When Sc₄RhLi₂Ga [R3̄m] is calculated with vdW-DF3-opt2, the density of states within about 0.2 eV of the Fermi level is 0.768 states/eV per atom.
When gadolinium stannate [C2/m] is calculated with rigid-ion Morse (force field) (remark: without LO-TO splitting), the highest zone-center phonon is 875 cm-1. As measured, Gd2Sn2O7 (Fd-3m) has a highest zone-centre phonon of 741 cm⁻¹ (Raman).
When AlB₃As₄ [R3m] (+1% uniaxial strain along [1-100]) is calculated with AM05 (remark: doubtful: the gap is so narrow that the bands may be crossed or inverted), the calculated band gap is 0.10 eV.
When FeSn₈ [P6̄2m] is calculated with PET-OMat-S (machine-learned potential) (remark: without LO-TO splitting), the highest zone-center phonon is 184 cm-1.